{"formula": "Li₂LuIr", "sg": "F4̄3m", "xc": "r2SCAN", "D_calc [g cm⁻³]": 9.36, "cohesive energy [eV/atom]": 4.01, "DOS at EF [per eV per atom]": 0.268}
{"formula": "Rb₃Sn₂Br₉", "sg": "P3m1", "xc": "r2SCAN+rVV10 with independent particles and HSE06's gap", "electronic contribution to the relative permittivity at the independent-particle level": 5.40, "spread in the absorption edge across light polarizations [eV]": 0.02, "theoretical maximum solar cell efficiency for a film 50 nm thick [%]": 17.6, "optical absorption coefficient α at 589 nm [per μm]": 11.54}
{"formula": "Ti₂PoO₆", "sg": "P3̄1m", "xc": "r2SCAN", "IR intensity of the strongest mode [km/mol per formula unit]": 6808, "ΣI_IR/V (all modes) [km/mol per Å³]": 192.58, "fraction of the total IR intensity in the strongest line [%]": 33, "ω_max(Γ) without LO-TO splitting [cm-1]": 699}
{"formula": "Pt₅AlP", "sg": "P4/mmm", "xc": "PBEsol", "resistivity ρ at 300 K [uOhm cm]": 19.7}
{"formula": "CaThAl4C4", "sg": "P-3m1", "xc": "r2SCAN", "magnetic moment per atom [μB per atom]": 0.00}
{"formula": "zinc-blende CdTe", "sg": "F-43m", "experiment": "volume 34.01 Å³/atom (diffraction)", "xc": "r2SCAN", "volume per atom [Å³/atom]": 35.2}
{"formula": "CaAu2Ge2", "sg": "I4/mmm", "xc": "r2SCAN", "magnetic moment per atom [μB per atom]": 0.00}
{"formula": "InAlCl6", "sg": "C2", "xc": "HSE06", "calculated Eg^dir [eV]": 5.30}
{"formula": "RbSbF6", "sg": "R-3", "xc": "r2SCAN+rVV10", "magnetic moment per atom [μB per atom]": 0.00}
{"formula": "CsLiHgS₂", "sg": "I4̄m2", "xc": "r2SCAN+rVV10", "volume per atom [Å³/atom]": 25.3}
{"formula": "Ti₆MoGe", "sg": "P6̄m2", "xc": "a learned potential, harmonic, on a structure that the potential relaxed and DFT didn't", "lowest Γ-point optical phonon frequency from a machine-learned potential (negative if imaginary) [cm-1]": 20, "MLIP highest zone-center phonon frequency without the non-analytical correction [cm-1]": 298, "lowest phonon frequency at cell-doubling wavevectors from a machine-learning potential (negative if imaginary) [cm-1]": -29, "largest imaginary phonon frequency from a machine-learning potential (given as negative, 0 if none) [cm-1]": -29, "MLIP maximum phonon frequency [cm-1]": 298}
{"formula": "Sc2Se3", "sg": "R-3", "experiment": "Sc2Se3 (Fddd): band gap 2.13 eV", "xc": "HSE06", "calculated VBM–CBM gap [eV]": 1.84}
{"formula": "KCaBi", "sg": "P4/nmm", "xc": "r2SCAN+rVV10", "wavenumber of the lowest optical phonon at the Γ point [cm-1]": 56, "top of the phonon spectrum at Γ with the LO–TO correction applied [cm-1]": 198, "mean polar phonon frequency [cm-1]": 65}
{"formula": "AcI₃", "sg": "Cmcm", "xc": "r2SCAN+rVV10", "enthalpy of formation [eV/atom]": -1.84}
{"formula": "KBeBO₃", "sg": "P6₃/m", "xc": "HSE06, on the structure from r2SCAN+rVV10", "HSE06 electronic dielectric constant": 2.38}
{"formula": "Rb₃Ta₃V₂O₁₄", "sg": "P31m", "xc": "r2SCAN", "enthalpy of formation [eV/atom]": -2.81}
{"formula": "cubic K₂SiF₆", "sg": "Fm3̄m", "xc": "r2SCAN", "ε_inf": 1.86, "min. optical phonon freq. [cm-1]": 70, "top of the phonon spectrum at Γ with the LO–TO correction applied [cm-1]": 806, "polar coupling factor 1/ε(∞) − 1/ε(0)": 0.335}
{"formula": "BaPaP₂", "sg": "Fd3̄m", "xc": "r2SCAN", "volume per atom [Å³/atom]": 27.9}
{"formula": "1T-MoS₂", "experiment": "MoS2 (hexagonal, P63/mmc): density 5060 kg/m³ (298 K)", "xc": "PBEsol", "D_calc [g cm⁻³]": 5.08, "DOS at EF [per eV per atom]": 0.41}
{"formula": "BaLa2Te4", "sg": "P2/m", "xc": "r2SCAN+rVV10", "calculated VBM–CBM gap [eV]": 1.31}
{"formula": "TiVB₂", "sg": "Amm2", "xc": "r2SCAN", "enthalpy of formation [eV/atom]": -0.89}
{"formula": "KHg₂ScTe₄", "sg": "C2/m", "xc": "r2SCAN, of the electrons alone", "refr. index": 2.977, "optical anisotropy Δn": 1.017}
{"formula": "Tl₃VO₄", "sg": "P6₃", "xc": "r2SCAN", "maximum eigenvalue of the hole effective-mass tensor [m_0]": 2.70, "splitting between the top two valence bands at the VBM [eV]": 0.21, "minimum energy separation to the next conduction band for states near the CBM [eV]": 0.11, "minimum energy spacing between the highest and second-highest valence bands near the band edge [eV]": 0.00}
{"formula": "Cd₃Ga₄MoO₁₂", "sg": "Ia3̄", "xc": "r2SCAN with independent particles and HSE06's gap", "electronic contribution to the relative permittivity at the independent-particle level": 4.79, "νd": 10.3, "spread in the absorption edge across light polarizations [eV]": 0.00, "theoretical maximum solar cell efficiency for a film 500 nm thick [%]": 4.7, "optical absorption coefficient α at 589 nm [per μm]": 0.00}